First-principles data

crystal	symmetry	system	theory	remark	result	measured
CdKCs2F6	C2/m	-	HSE06	-	computed E_gap 0.00 eV	-
Ti2ZrScSb2	I4mm	-	r²SCAN	without LO-TO splitting	highest phonon wavenumber at q = 0 (without LO–TO splitting) 290 1/cm	-
Sn5Sr	P6/mmm	cell parameters taken from SrIn5	HSE06	-	frequency of the lowest Γ-point optical mode (negative values denote imaginary frequencies) -26.10 1/cm	-
CoMnLa2Si6	Amm2	-	r²SCAN+rVV10	-	enthalpy of formation -0.53 eV/atom	-
Ni4Au	C2/m	on the lattice of Pt4Au	r²SCAN	-	magnetization M 0.70 μB per atom	-
InNi2	Fd-3m	-	HISS	-	atomic volume 13.4 Å³/atom	InNi2 (P63/mmc): volume 12.97 Å³/atom (diffraction)
SnSbAsO6	P312	-	SOGGA	-	frequency of the lowest Γ-point optical mode (negative values denote imaginary frequencies) 82.78 1/cm	-
WMn2Pt	P4/mmm	-	GGA-PBEsol	-	computed E_gap 0.00 eV	-
TaNaN2	I-42d	-	GGA-PBEsol	without LO-TO splitting	highest phonon wavenumber at q = 0 (without LO–TO splitting) 973 1/cm	-
AgNbHf2	P4/mmm	-	PET-MAD-S 1.6 (machine-learned potential)	-	enthalpy of formation -0.01 eV/atom	-
PtZrS3Te	P3m1	-	rVV10	-	DOS near EF (about ±0.2 eV) 0.215 states/eV per atom; Voigt–Reuss–Hill shear modulus 21.04 GPa; VRH Young's modulus 53.85 GPa; C11 116.2 GPa; C12 35.06 GPa; C13 20.20 GPa	-
BiMoAs	C2/m	-	optB86b-vdW	doubtful: it includes the strain energy of another functional's geometry	enthalpy of formation 0.16 eV/atom	-
AlB2-type yttrium disilicide	-	-	SevenNet-0 (machine-learned potential)	-	atomic volume 19.3 Å³/atom	volume 17.71 Å³/atom (diffraction)
ZnAgSbO4	I-4	-	GGA-PBEsol	-	enthalpy of formation -1.00 eV/atom	-
Ta2Mg2O7	C2/m	-	GGA-PBEsol	-	orientationally averaged effective hole mass (harmonic average) 1.604 m_e; Voigt–Reuss–Hill shear modulus 32.37 GPa; VRH Young's modulus 88.25 GPa; νH 0.363; longitudinal wave velocity of the polycrystalline aggregate 5.085 km s⁻¹	-
Sn4PdPt	P4/mmm	-	HISS	-	DOS near EF (about ±0.2 eV) 0.277 states/eV per atom	-